We ran vdW-DF-cx on CuZn2GaTe4 (copper zinc gallium telluride) (I-42m) and found that its formation enthalpy is -0.23 eV atom⁻¹.
When TaNbNiAl intermetallic (F-43m) is calculated with GGA-PBEsol, the formation enthalpy is 0.05 eV atom⁻¹.
When SnAu intermetallic (R-3m) is calculated with OFR2, the formation enthalpy is -0.13 eV atom⁻¹. In experiments on SnAu (P63/mmc), the formation enthalpy is -30.5 kJ/mol (at 273 K, by metal solution calorimetry).
We ran BEEF-vdW on Ag9Al5Si (silver aluminum silicide) (R3) (remark: doubtful: it includes the strain energy of another functional's geometry) and found that its formation enthalpy is 0.09 eV atom⁻¹.
We ran MS-PBEl on ZrSn2 (I41/amd) (remark: doubtful: it includes the strain energy of another functional's geometry) and found that its formation enthalpy is -0.41 eV atom⁻¹.
When Ni2Pd4Cu3Sn3 (P3m1) is calculated with r²SCAN, the formation enthalpy is -0.21 eV atom⁻¹.
When Ba3Ni2O5 (barium nickel oxide) (Immm) is calculated with r²SCAN, the formation enthalpy is -2.14 eV atom⁻¹.
When Ti2ReS3Se3 (Cm) is calculated with r2SCAN+rVV10, the formation enthalpy is -1.05 eV atom⁻¹.